formula, space group, system, functional, remark, result, expt.
NiAs-type CrSb, P63/mmc, "(11-20) surface, 6.0 Å film", LDA, -, magnetization M 1.53 Bohr magnetons per atom, -
CoCuSn2, P-3m1, -, PET-OMat-S (machine-learned potential), -, lowest zone-centre optic mode frequency (negative when imaginary) 127.7 cm^-1, -
Ni2GeSi, P21/m, "(010) surface, 8.4 Å film", PBEsol, -, density of states N(E) averaged over approximately E_F ± 0.2 eV 0.449 states/eV per atom, -
Cs2SnBr2I4, Imm2, -, RPBE, -, computed band gap 0.61 eV, "Cs2SnBr2I4 (alloy, Fm-3m): band gap = 1.4 eV (film, from diffuse reflectance spectra)"
LiTi3S6, P-3m1, -, optB88-vdW, -, density of states N(E) averaged over approximately E_F ± 0.4 eV 0.357 states/eV per atom, -
(100) Sr2HfTiO6 surface, "I4/m, #87", 11.2 Å slab, PBE, doubtful: it includes the strain energy of another functional's geometry, surface energy σ 1.06 J/m2, -
GdSb, -, "(001)-cut slab, approx. thickness 9 Å, Lu instead of the outermost Gd", PBEsol, -, magnetization M 1.17 Bohr magnetons per atom, -
(11-20) In3Ga2As3Sb2 surface, "R3m, #160", 4.4 Å slab, PBE, -, surface energy σ 0.31 J/m2, -